| Formula | Space group | Case | Method | Remark | Result | measured |
|---|---|---|---|---|---|---|
| VW | Pm-3m, cubic | - | SOGGA11 | - | electronic DOS in a window of about ±0.2 eV centered on the Fermi energy 0.899 states/eV per atom; mean carrier speed at the Fermi energy 5.346 10⁵ m/s; total-energy difference E − E_Cmmm 24.02 meV/atom | - |
| RuSi | Pnma, orthorhombic | - | hybrid DFT (HSE06) | - | electronic DOS in a window of about ±0.2 eV centered on the Fermi energy 0.407 states/eV per atom | - |
| Cr2Se3 | R-3c, rhombohedral | - | DFT (PBEsol) | - | electronic DOS in a window of about ±0.2 eV centered on the Fermi energy 0.107 states/eV per atom; spin polarization near the Fermi level 77.82 %; maximum spin magnetic moment on a single atom 2.904 μB | Cr2Se3 (R-3): ordered moment 2.6 μB (for Cr, 6.5 K, quoted from the magnetic structure study of Adachi et al.) |
| Ta2Pd | I4/mmm | - | optB86b-vdW | - | electronic DOS in a window of about ±0.2 eV centered on the Fermi energy 0.892 states/eV per atom; mean carrier speed at the Fermi energy 3.999 10⁵ m/s | - |
| Cr3N | P-6m2, hexagonal | - | DFT (LDA) | - | electronic DOS in a window of about ±0.2 eV centered on the Fermi energy 1.432 states/eV per atom; mean carrier speed at the Fermi energy 1.903 10⁵ m/s; maximum spin magnetic moment on a single atom 0.000 μB | - |
| TaGa | Cmcm, orthorhombic | - | DFT (LDA) | - | electronic DOS in a window of about ±0.2 eV centered on the Fermi energy 0.224 states/eV per atom; mean carrier speed at the Fermi energy 5.217 10⁵ m/s | - |
| Hf2AuC | R3m | on the lattice of Nb2AuC | DFT (PBEsol) | - | electronic DOS in a window of about ±0.2 eV centered on the Fermi energy 0.780 states/eV per atom; mean carrier speed at the Fermi energy 3.311 10⁵ m/s; directionally averaged bare plasma frequency 4.962 eV; ħω_p,ab 5.690 eV; free-carrier plasma energy in the c direction 3.019 eV; directionally averaged resistivity–mean free path product 9.125 10⁻¹⁶ Ω m² | - |
| GaAs | P63/mmc | - | WC | - | electronic DOS in a window of about ±0.2 eV centered on the Fermi energy 0.424 states/eV per atom; mean carrier speed at the Fermi energy 9.033 10⁵ m/s | - |
| TaRhRu | P63/mmc | - | DFT (PBEsol) | - | electronic DOS in a window of about ±0.2 eV centered on the Fermi energy 0.504 states/eV per atom; G_Hill 91.82 GPa; Hill Young's modulus E_H 248.0 GPa; elastic tensor component C11 466.8 GPa; elastic tensor component C12 238.8 GPa; elastic tensor component C13 143.0 GPa | - |
| Sc3Ir2Ag | P4/mmm, tetragonal | - | MS-PBEl | doubtful | electronic DOS in a window of about ±0.2 eV centered on the Fermi energy 0.381 states/eV per atom | - |
| TiRuAl2 | P-6m2, hexagonal | - | hybrid DFT (HSE06) | - | electronic DOS in a window of about ±0.2 eV centered on the Fermi energy 0.357 states/eV per atom; mean carrier speed at the Fermi energy 5.024 10⁵ m/s | - |
| TaW3Mo4 | Pmm2, orthorhombic | - | DFT (PBEsol) | - | electronic DOS in a window of about ±0.2 eV centered on the Fermi energy 0.495 states/eV per atom; G_Hill 113.1 GPa; Hill Young's modulus E_H 299.4 GPa; Voigt-Reuss-Hill Poisson ratio ν_VRH 0.323; longitudinal wave speed c_L in a polycrystal 5.468 km s⁻¹; transverse sound velocity v_t of the polycrystalline aggregate 2.794 km s⁻¹ | - |